rhombohedral LiScAlBiO6 (R3), +1.5% uniaxial strain parallel to [1-100] by PBEsol (remark: without LO-TO splitting) → highest zone-center phonon 665 cm-1
rhombohedral ZrTi3S8 (R-3m) by HISS → calculated smallest direct gap 0.769 eV
monoclinic ZnSbAs2 (Cm) by HISS (remark: doubtful) → mean Fermi velocity 9.146 10⁵ m/s
monoclinic Al4NPAs2 (Pm) by MACE-MPA-0 (machine-learned potential) → volume 19 Å³/atom
orthorhombic InAl4N5 (Imm2) by PBEsol → lowest optical phonon at the zone centre (negative if imaginary) 121.9 cm⁻¹, mean electronic relative permittivity 5.217, mean lattice thermal conductivity at 300 K 76.18 W/(m K), mean lattice thermal conductivity at 300 K with a single isotope of each element 76.44 W/(m K), long-wavelength refractive index (mean over directions) 2.284 [experiment: Al0.8In0.2N (alloy, P63mc): electronic permittivity 4.8 (film, along c, 300 K, spectroscopic ellipsometry)]
rhombohedral SrLa2SnO6 (R3), P = 4 GPa by HSE06 → calculated smallest direct gap 5.669 eV
tetragonal Pt2CuAl (I4/mmm) by r2SCAN → bulk modulus 220 GPa
HfAlC2 (P4/mmm), +2.4% uniaxial strain along [001], other dimensions held by r2SCAN (remark: without LO-TO splitting) → highest zone-center phonon 609 cm-1
ScInN2 (I41/amd), +1.5% biaxial strain in the (001) plane, other dimensions held by HSE06 → calculated smallest direct gap 2.630 eV
tetragonal aluminum phosphate (I-4) by LDA → volume 15 Å³/atom [experiment: AlPO4 (P3221): volume 12.88 Å³/atom (298 K, diffraction)]
orthorhombic TaVGa (Imma), ε_biax = -0.5% in the (100) plane by r2SCAN → volume 15 Å³/atom
RbZnGaBr6 (P312) by r²SCAN+D3(BJ)+SOC → volume 32 Å³/atom
hexagonal Ti3Co2In3 (P-62m) by HSE06 → formation energy -0.2 eV/atom
tetragonal tristrontium aluminate (I4/mmm) by PBEsol → bulk modulus 131 GPa
Al3Zr (P4/mmm), on the lattice of Mg3Zr by HSE06 → density of states within about 0.2 eV of the Fermi level 0.582 states/eV per atom, mean Fermi velocity 5.619 10⁵ m/s
monoclinic Ta2CuPdAl2 (C2/m) by AM05 → volume 15 Å³/atom
monoclinic Pb3SSe2 (C2/c) by PBEsol (remark: without LO-TO splitting) → highest zone-center phonon 184 cm-1
cubic ZrTaMo2 (Fm-3m) by HSE06 → formation energy 0.0 eV/atom
trigonal SrBiAsO6 (P312), ε_biax = +1.2% in the (0001) plane by PBEsol → energy relative to the unstrained cell 3.378 meV/atom, mean in-plane stress, positive in tension 3.145 GPa
rhombohedral Al7P2Sb5 (R3m) by PBEsol (remark: doubtful: the gap is so narrow that the bands may be inverted) → hole mass (harmonic mean over directions) 0.227 m_e
tetragonal InMnSn (P4/nmm) by PET-OMat-S (machine-learned potential) → volume 21 Å³/atom
tetragonal Hf2MoIn (P4/mmm) by PBEsol → volume 19 Å³/atom
tetragonal Ta2Nb2Ru (I4/mmm) by r2SCAN → lowest optical phonon at the zone centre (negative if imaginary) 87.62 cm⁻¹
tetragonal PbLaO2Br (I4mm) by r2SCAN → hole mass (harmonic mean over directions) 2.498 m_e
Sc4TiVNi6 (C2/m), at 10 GPa by BEEF-vdW → density of states within about 0.4 eV of the Fermi level 0.985 states/eV per atom
trigonal Pt2S3Te (P3m1), ε_biax = +3% in the (0001) plane by HSE06+D3(BJ) → calculated band gap 0.0 eV
rhombohedral SrCaNI (R3m) by PET-MAD-S 1.6 (machine-learned potential) (remark: without LO-TO splitting) → highest zone-center phonon 371 cm-1
cubic Y2GaAg (Fm-3m) by HSE06 → volume 24 Å³/atom
hexagonal TiPdAs (P-62m) by LDA → magnetic moment 0.1 μB/atom
ZnHfBi (P4/nmm) by HSE06 → lowest optical phonon at the zone centre (negative if imaginary) 67.58 cm⁻¹
monoclinic Ta2S5 (C2/c) by PBEsol → formation energy -0.8 eV/atom
orthorhombic HfSnO4 (Cmmm), (100) plane strained biaxially by -2.25%, remaining dimensions unchanged by r2SCAN → mean distance to the nearest neighbour 2.039 Å, shortest distance from O to its first shell of neighbours 2.032 Å